First-principles data

Task: estimate the PBE+rVV10L result for Bi₅Sb₃ (R3m, rhombohedral).
Answer: volume 34.1 A^3/atom

Task: estimate the SevenNet-0 (machine-learned potential) result for Ga₆P₅As (P-4m2, tetragonal).
Answer: volume 21.3 A^3/atom

Task: estimate the rVV10 result for Si₂CGe (Cm, monoclinic) (-1% (001) biaxial strain).
Answer: volume 18.5 A^3/atom

Q: What does MACE-MPA-0+D3(BJ) (machine-learned potential) give for YLa₅O₉ (P3m1, trigonal) (-2.4% (0001) biaxial strain)?
A: The volume is 15.4 A^3/atom.

Task: estimate the PBE+U result for MnFe2F9 (C2/m).
Answer: volume 14.9 A^3/atom

Task: estimate the PET-OMat-S (machine-learned potential) result for C15 V₂Hf.
Answer: volume 16.3 A^3/atom
When it is measured, the volume is 16.87 Å³/atom (diffraction).

Task: estimate the PET-MAD-S 1.6 (machine-learned potential) result for HfTiO4 (Pmmm) (+1% biaxial strain in the (001) plane).
Answer: volume 11.7 A^3/atom

Task: estimate the DFT-PBE result for AlGa₂Sc₃N₆ (P3m1, trigonal) (+1.5% (0001) biaxial strain).
Answer: volume 13.2 A^3/atom

Task: estimate the PET-OMat-S (machine-learned potential) result for ordered AlAs₀.₅Sb₀.₅ (R3m, rhombohedral).
Answer: volume 26.8 A^3/atom

Task: estimate the DFT-PBEsol result for Bi₂SbSe₃ (P-3m1, trigonal).
Answer: volume 26.4 A^3/atom

Task: estimate the PET-OMat-S (machine-learned potential) result for TaSiC₂ (P3m1, trigonal) (P3m1 ordering, 38% unlike pairs).
Answer: volume 12.4 A^3/atom

Task: estimate the DFT-PBE result for La2PbTiO6 (R-3) (+3.6% biaxial strain in the (0001) plane).
Answer: volume 16.3 A^3/atom

Task: estimate the DFT-PBE result for Sn2C3Si3 (R3m).
Answer: volume 17.4 A^3/atom

Task: estimate the DFT-PBEsol result for Ti₂ZrTaSi₄ (Pmmm, orthorhombic).
Answer: volume 15.4 A^3/atom

Q: What does DFT-PBEsol give for ScNi2 (Fd-3m)?
A: The volume is 13.2 A^3/atom.
When ScNi2 (Fd-3m) is measured, the volume is 13.84 Å³/atom (diffraction).

Q: What does DFT-PBE give for Cd₂EuSb₂ (P-3m1, trigonal) (pressure: 6 GPa)?
A: The volume is 26.9 A^3/atom.

Q: What does CHGNet 0.3.0 (machine-learned potential) give for HfAl₂BaO₆ (P4/mmm, tetragonal) (pressure: 2.5 GPa)?
A: The volume is 10.5 A^3/atom.

Task: estimate the rigid-ion Morse (force field) result for m-lithium zirconate (+3% (001) biaxial strain).
Answer: volume 10.5 A^3/atom

Task: estimate the WC result for wolframite-type scandium niobate (P2/c, monoclinic).
Answer: volume 11.6 A^3/atom

Q: What does DFT-PBE give for ellisite (Tl3AsS3) (R3m) (at 6 GPa)?
A: The volume is 23.7 A^3/atom.
Experiment gives Tl3AsS3 (R3m) at ambient pressure a volume of 26.41 Å³/atom (diffraction).

Task: estimate the CHGNet 0.3.0 (machine-learned potential) result for KSrCO3F (P-6m2) (+4.5% uniaxial strain along [0001]).
Answer: volume 17.1 A^3/atom
Measurements on unstrained KSrCO3F (P-6m2) find a volume of 16.07 Å³/atom (293 K, diffraction).

Task: estimate the DFT-PBE result for Ba2BiTaO6 (P4/mmm) (at 3 GPa).
Answer: volume 15.9 A^3/atom

Task: estimate the DFT-PBE result for CuZnS2 (P-4m2) (+2% biaxial strain in the (110) plane).
Answer: volume 19.2 A^3/atom

Q: What does DFT-PBEsol give for ordered Ta₀.₅Nb₀.₅C (P-6m2, hexagonal)?
A: The volume is 11.3 A^3/atom.